(112) zirconium trialuminide surface (space group I4/mmm, tetragonal), outer planes as cut: Al2/Zr/Al/Al2 at depths of 0.0/0.6/0.7/1.3 Å, axes: 4.0 × 4.0 × 17.3 Å by RPBE//rev-vdW-DF2 (remark: not checked against measurements) => work function φ 4.06 eV [observed: ZrAl3 (phase not stated): work function = 3.31 eV (1400 K, approximate)]
(101) platinum silicide surface (space group Pnma, orthorhombic), outer planes as cut: Si/Si/Pt/Pt at depths of 0.0/0.7/0.8/0.9 Å, axes: 5.7 × 3.6 × 6.0 Å by optB88-vdW//rev-vdW-DF2 (remark: not checked against measurements) => work function φ 5.20 eV [observed: PtSi (Pnma): work function = 4.97 eV]
(201) PdAl surface (space group P2$_{1}$3, cubic), outer planes as cut: Al/Al/Al/Al at depths of 0.0/0.3/0.7/1.0 Å by RPBE//rev-vdW-DF2 (remark: not checked against measurements) => work function φ 4.00 eV
TiN (space group Fm-3m), (601) surface, unreconstructed, vicinal to (100) by RPBE on rescaled PBEsol geometries (remark: not checked against measurements) => work function φ 2.78 eV [observed: TiN (Fm-3m): work function = 3.74 eV (approximate value)]
pseudomorphic monolayer of Re on Ru(0001) by r2SCAN+rVV10 (remark: the added element's arrangement is assumed) => work function φ 5.50 eV
(211) copper surface (space group Fm$\bar{3}$m, cubic), 15.3 Å thick slab, relaxed (1×1) surface, cleaved between atomic layers 0.73 Å apart by r²SCAN => work function φ 4.51 eV [observed: Cu (Fm-3m): work function = 4.7 eV (approximate value, photoelectric)]
(111) CuAl surface (space group C2/m, monoclinic), outer planes as cut: Al2/Cu2/Al2/Cu at depths of 0.0/0.4/0.7/1.5 Å, axes: 12.1 × 4.1 × 6.9 Å by RPBE//rev-vdW-DF2 (remark: not checked against measurements) => work function φ 4.17 eV
(213) tantalum trialuminide surface (space group I4/mmm, tetragonal), outer planes as cut: Al/Ta/Al/Al at depths of 0.0/0.4/0.7/1.1 Å, axes: 3.8 × 3.8 × 8.6 Å by rev-vdW-DF2 (remark: not checked against measurements) => work function φ 4.44 eV [observed: Al3Ta (phase not stated): work function = 3 eV (1500 K, approximate)]
cobalt (space group P6$_{3}$/mmc, hexagonal), brittle cleavage on a (0001) plane containing an interstitial hydrogen layer, Γ_H = 6.37 nm⁻² (1 per 3 primitive 2D cells), cell charge q = 0, cut between atomic planes spaced by 1.98 Å, post-cleavage state with H on the geometry-optimized surface by GGA-PBEsol => work function φ (of the face with H) 5.08 eV
(110) iridium monosilicide surface (space group Pnma, orthorhombic), outer planes as cut: Ir2/Si/Si/Ir2 at depths of 0.0/0.5/0.9/1.4 Å, axes: 5.6 × 3.3 × 6.3 Å by optB88-vdW//rev-vdW-DF2 (remark: not checked against measurements) => work function φ 5.09 eV [observed: IrSi (Pnma): work function = 5.08 eV (photoemission in UHV)]
(10$\bar{1}$0) niobium disilicide surface (space group P6$_{4}$22, hexagonal), outer planes as cut: Nb2/Si/Si2/Nb at depths of 0.0/0.8/1.4/2.1 Å by r2SCAN+rVV10//rev-vdW-DF2 (remark: not checked against measurements) => work function φ 3.85 eV [observed: NbSi2 (P6222): work function = 4.19 eV (298 K)]
Rh2Si (space group Pnma), (111) surface, outer planes as cut: Si/Rh/Rh/Rh at depths of 0.0/0.6/0.8/1.0 Å, axes: 5.5 × 3.9 × 7.4 Å by optB88-vdW//rev-vdW-DF2 (remark: not checked against measurements) => work function φ 5.03 eV
(01$\bar{1}$6) titanium surface (space group P6$_{3}$/mmc, hexagonal), non-reconstructed, misoriented from the (0001) plane by LDA on rescaled PBEsol geometries (remark: not checked against measurements) => work function φ 4.10 eV [observed: Ti (hcp, P63/mmc): work function = 4.33 eV]
(223) aluminum surface (space group Fm$\bar{3}$m, cubic), non-reconstructed, misoriented from the (111) plane by RPBE on rescaled PBEsol geometries (remark: not checked against measurements) => work function φ 4.06 eV [observed: Al (fcc, Fm-3m): work function = 4.2 eV (photoelectric)]
(111) cobalt disilicide surface (space group Fm$\bar{3}$m, cubic), outer planes as cut: Co/Si/Si/Co at depths of 0.0/0.8/2.3/3.1 Å by RPBE//rev-vdW-DF2 (remark: not checked against measurements) => work function φ 4.04 eV [observed: CoSi2 (Fm-3m): work function = 4.4 eV]
(100) diplatinum silicide surface (space group I4/mmm, tetragonal), relaxed 1×1 slab, Pt–Si-terminated on both sides, thickness 15.8 Å, interlayer spacing 1.97 Å at the cleavage plane by r²SCAN => work function φ 5.30 eV [observed: Pt2Si (I4/mmm): work function = 5.6 eV]
(10$\bar{1}$1) pentatitanium trisilicide surface (space group P6$_{3}$/mcm, hexagonal), outer planes as cut: Ti2/Si/Ti/TiSi at depths of 0.0/0.6/0.7/1.0 Å by RPBE//rev-vdW-DF2 (remark: not checked against measurements) => work function φ 3.43 eV [observed: Ti5Si3 (P63/mcm): work function = 3.71 eV]
(354) rhodium surface (space group Fm$\bar{3}$m, cubic), non-reconstructed, misoriented from the (111) plane by RPBE on rescaled PBEsol geometries (remark: not checked against measurements) => work function φ 4.71 eV [observed: Rh (fcc, Fm-3m): work function = 4.8 eV (photoelectric)]
Mo(110) with 25% of its top-layer atoms replaced by Pt by RPBE (remark: the added element's arrangement is assumed) => work function φ 4.45 eV
Ir(111) single-crystal surface by GGA-PBEsol => work function φ 5.57 eV
W(211) by RPBE => work function φ 4.12 eV
(101) rhodium silicide surface (space group Pnma, orthorhombic), outer planes as cut: Si/Si/Si/Rh2 at depths of 0.0/1.1/1.6/1.8 Å, axes: 5.6 × 3.1 × 6.4 Å by optB88-vdW//rev-vdW-DF2 (remark: not checked against measurements) => work function φ 5.15 eV
(11$\bar{2}$1) vanadium disilicide surface (space group P6$_{2}$22, hexagonal), outer planes as cut: VSi2/VSi2/VSi/Si at depths of 0.0/0.4/0.7/0.8 Å by optB88-vdW//rev-vdW-DF2 (remark: not checked against measurements) => work function φ 4.61 eV [observed: VSi2 (P6422): work function = 4.63 eV (photoemission in ultrahigh vacuum)]
(001) titanium monosilicide surface (space group Pnma, orthorhombic), outer planes as cut: Si/Ti/Ti/Si at depths of 0.0/0.1/1.4/1.5 Å, axes: 6.5 × 3.6 × 5.0 Å by optB88-vdW//rev-vdW-DF2 (remark: not checked against measurements) => work function φ 4.27 eV
ZrSi2 (space group Cmcm), (010) surface, outer planes as cut: Zr/Si2/Zr/Si at depths of 0.0/2.1/4.3/5.0 Å, axes: 3.7 × 14.8 × 3.7 Å by optB88-vdW//rev-vdW-DF2 (remark: not checked against measurements) => work function φ 3.81 eV [observed: ZrSi2 (Cmcm): work function = 3.95 eV]
(110) scandium monosilicide surface (space group Cmcm, orthorhombic), outer planes as cut: Si/Sc/Sc/Si at depths of 0.0/1.0/2.1/3.1 Å, axes: 4.0 × 9.9 × 3.7 Å by rev-vdW-DF2 (remark: not checked against measurements) => work function φ 4.91 eV
(100) dinickel silicide surface (space group Pnma, orthorhombic), outer planes as cut: Si/Ni/Ni/Ni at depths of 0.0/0.2/0.9/1.3 Å, axes: 5.0 × 3.7 × 7.0 Å by rev-vdW-DF2 (remark: not checked against measurements) => work function φ 4.89 eV [observed: Ni2Si (Pnma): work function = 4.94 eV]
ruthenium aluminide (space group Pm$\bar{3}$m, cubic), (2 $\bar{1}$ 1) face, unreconstructed, vicinal to Al-ended (100), lowest-energy edge termination in PBEsol at midway chemical potentials, whose least coordinated atom is Al with 6 neighbours, stoichiometric by RPBE on rescaled PBEsol geometries (remark: not checked against measurements) => work function φ 4.18 eV
(101) titanium trialuminide surface (space group I4/mmm, tetragonal), outer planes as cut: Ti/Al/Al/Al at depths of 0.0/0.9/1.8/2.6 Å, axes: 3.8 × 3.8 × 8.6 Å by RPBE//rev-vdW-DF2 (remark: not checked against measurements) => work function φ 3.00 eV
nickel monoaluminide (space group Pm$\bar{3}$m, cubic), (3 3 $\bar{1}$) face, unreconstructed stepped surface with (110) terraces, edge termination ranked second in stability by PBEsol at midpoint chemical potentials, minimum coordination number 7 (on Ni), Al-deficient by 0.5 atoms per period vs. bulk and terraces by RPBE on rescaled PBEsol geometries (remark: not checked against measurements) => work function φ 4.51 eV
Mo3Al (space group Pm-3n), (211) surface, outer planes as cut: Mo2/Al2Mo2/Mo2/Mo2 at depths of 0.0/0.5/1.0/2.0 Å by RPBE//rev-vdW-DF2 (remark: not checked against measurements) => work function φ 4.12 eV
(650) silver surface (space group Fm$\bar{3}$m, cubic), non-reconstructed, misoriented from the (110) plane by RPBE on rescaled PBEsol geometries (remark: not checked against measurements) => work function φ 3.92 eV [observed: Ag (fcc (A1), Fm-3m): work function = 4.5 eV]